At the DFT-PBEsol level, SiSn [F-43m] shows an aggregate compressional wave velocity V_P of 4.989 km/s, a polycrystalline shear wave velocity of 2.910 km/s and a Debye temperature derived from elastic moduli of 320.5 K.
At the DFT-PBE level, Hf2CSi [R-3m] (on the lattice of Nb2CSi) shows an electronic DOS in a window of about ±0.2 eV centered on the Fermi energy of 0.288 states/eV per atom and a Fermi velocity averaged over the Fermi surface of 6.631 10⁵ m/s.
At the DFT-PBEsol level, orthorhombic silver aluminate (AgAlO₂) [Pna2₁] (+2.4% biaxial strain in the (010) plane, other dimensions held) (remark: without LO-TO splitting) shows a highest Γ-point phonon frequency of 807 cm⁻¹. When unstrained AgAlO2 (3-layer polytype, R-3m) is measured, the highest zone-centre phonon is 711 cm⁻¹ (powder, Raman).
According to DFT (r2SCAN), tetragonal CeAgCuGe₂ [I4̄m2] (+1% biaxial strain in the (001) plane) has a total magnetic moment per atom of 0.2 μ_B/atom.
At the r²SCAN+rVV10 level, monoclinic thorium titanate (ThTi₂O₆) [C2/c] (-1% uniaxial strain along [010]) shows a CBM effective mass of 2.86 m_0.
According to EAM (force field), alpha-zirconium [P6₃/mmc] has a volume per atom of 23 Å^3/atom. When it is measured, the volume is 23.28 Å³/atom (diffraction).
According to DFT-PBE, tetragonal PbVO₃ has a theoretical band gap of 0.0 eV.
At the DFT-PBEsol level, FeB-type TiSi [Pnma] (+3% biaxial strain in the (010) plane) shows a volume per atom of 15 Å^3/atom.
At the PET-OMAD-S (machine-learned potential) level, rhombohedral germanium telluride (-0.8% biaxial strain in the (10-10) plane) (remark: without LO-TO splitting) shows a highest Γ-point phonon frequency of 100 cm⁻¹. As measured, unstrained GeTe (rhombohedral, R3m) has a highest zone-centre phonon of 122 cm⁻¹ (A1 mode, Raman).
At the HSE06@PBE level, rhombohedral Ca₄PdO₆ [R3̄c] (-1.2% biaxial strain in the (0001) plane) shows a theoretical band gap of 3.6 eV.
According to hybrid DFT (HSE06), tetragonal ordered Sn₀.₂₅Si₀.₂₅Ge₀.₅ [P4̄m2] (remark: doubtful: the step to a band edge, which was taken from another method's bands, may not hold here) has a theoretical minimum direct energy gap of 0.718 eV.
According to DFT-PBEsol, a sheet of HfSSe has an in-plane ⟨Y_2D⟩ of 75.44 N/m.
According to DFT-PBEsol, B5P3As2 [R3m] has a m_h* (harmonic average over directions) of 0.276 m_0.
According to RPBE, monoclinic YIn₂Al₂N₅ [Cm] (-1% uniaxial strain along [010]) has a m_h* (harmonic average over directions) of 1.377 m_0.
According to DFT (r2SCAN), monoclinic HfPtSe₂Te₂ [P2/m] (remark: doubtful: it includes the strain energy of another functional's geometry) has a formation energy from the elements of -0.8 eV atom⁻¹.
At the GLLB-SC level, hexagonal cesium cadmium bromide (+3.6% shear strain between [11-20] and [1-100]) shows a theoretical minimum direct energy gap of 4.920 eV. Experiment gives unstrained CsCdBr3 (P63/mmc) an optical gap of 4.1 eV (experimental value quoted from earlier work).
According to hybrid DFT (HSE06), HfPtSe4 [P21/m] has a theoretical band gap of 1.1 eV.
At the DFT (r2SCAN) level, K4ZnAsP [R3m] (+1.5% uniaxial strain along [11-20]) shows a mean lateral strain ε_lat of -0.302 %.
At the DFT-PBEsol level, cubic lanthanum zinc titanate (La₂ZnTiO₆) [Fm3̄m] shows a cell length a of 7.822 Å, a density of 6.761 g/cm³ and an average nearest-neighbour interatomic distance of 2.091 Å.
At the DFT (r2SCAN) level, tistarite (titanium(III) oxide) (+0.5% biaxial strain in the (10-10) plane) (remark: doubtful) shows an electronic DOS in a window of about ±0.2 eV centered on the Fermi energy of 0.368 states/eV per atom.
At the DFT-PBEsol level, tetragonal LaIn₂SiGe [I4mm] shows a formation energy from the elements of -0.3 eV atom⁻¹.
According to DFT-PBEsol, NaBiHfTiO6 [F-43m] has a cell length a of 7.917 Å, a density of 7.418 g/cm³ and an average nearest-neighbour interatomic distance of 2.113 Å.
According to DFT (r2SCAN), a 2D slab of ordered MoSe₀.₅Te₁.₅ (-0.5% uniaxial strain in its plane, at right angles to a shortest lattice vector) (remark: doubtful) has an ionization potential (IP) of 4.9 eV.
At the rev-vdW-DF2 level, rhombohedral Mn₂P₂S₃Se₃ [R3] (+3% biaxial strain in the (0001) plane) shows a volume per atom of 22 Å^3/atom.